With PBE, we obtain for hexagonal BaPbV2Se6 (P-6m2) (pressurized to 6 GPa) a lattice parameter a of 6.780 Å, a unit cell dimension c of 5.540 Å, a theoretical density of 6.930 g/cm^3, an average nearest-neighbor distance of 2.646 Å, a min. V–1NN distance of 2.466 Å and a longest V–neighbour distance in the first coordination sphere of 2.485 Å. With PBEsol, we obtain for cubic CsAu (caesium auride) (Pm-3m) a lattice parameter a of 4.173 Å, a theoretical density of 7.539 g/cm^3 and an average nearest-neighbor distance of 3.614 Å. Measurements on it find a = 4.263 Å (X-ray diffraction) and a density of 7.065 g/cm³ (CsCl type).